{"formula": "α-GeTe", "case": "at 6 GPa", "xc": "DFT-PBEsol", "remark": "doubtful: differences from other cells or methods may come from unequal k-meshes, smearings or other settings; without LO-TO splitting", "highest optical phonon frequency at Γ [1/cm]": 93, "experiment": "GeTe (rhombohedral, R3m) at ambient pressure: highest zone-centre phonon 122 cm⁻¹ (A1 mode, Raman)"}
{"formula": "tetragonal PbTiO3", "xc": "DFT-PBE", "remark": "without LO-TO splitting", "highest optical phonon frequency at Γ [1/cm]": 749, "experiment": "highest zone-centre phonon 626.8 cm⁻¹ (tetragonal perovskite, ceramic, 300 K, unpolarised Raman)"}
{"formula": "CdAg2Sn", "sg": "Fm-3m", "xc": "DFT-PBEsol", "remark": "without LO-TO splitting", "highest optical phonon frequency at Γ [1/cm]": 107}
{"formula": "HfVO4 (hafnium vanadium oxide)", "sg": "I-4m2", "xc": "PET-OMat-S (machine-learned potential)", "remark": "without LO-TO splitting", "highest optical phonon frequency at Γ [1/cm]": 654}
{"formula": "InS (indium sulfide)", "case": "sheet", "xc": "DFT-PBEsol", "remark": "without LO-TO splitting", "highest optical phonon frequency at Γ [1/cm]": 292}
{"formula": "Rb2PtI6", "sg": "Fm-3m", "case": "-3% biaxial strain in the (001) plane", "xc": "PET-MAD-S 1.6+D3(BJ) (machine-learned potential)", "remark": "without LO-TO splitting", "highest optical phonon frequency at Γ [1/cm]": 190}
{"formula": "SrS (strontium sulfide)", "sg": "Fm-3m", "case": "on the lattice of SrSe", "xc": "DFT-PBE", "remark": "without LO-TO splitting", "highest optical phonon frequency at Γ [1/cm]": 127, "experiment": "unstrained SrS (Fm-3m): zone-centre TO phonon 185 cm⁻¹"}
{"formula": "HfSiTe", "case": "sheet, +1% biaxial strain in its plane", "xc": "SevenNet-0 (machine-learned potential)", "remark": "without LO-TO splitting", "highest optical phonon frequency at Γ [1/cm]": 278}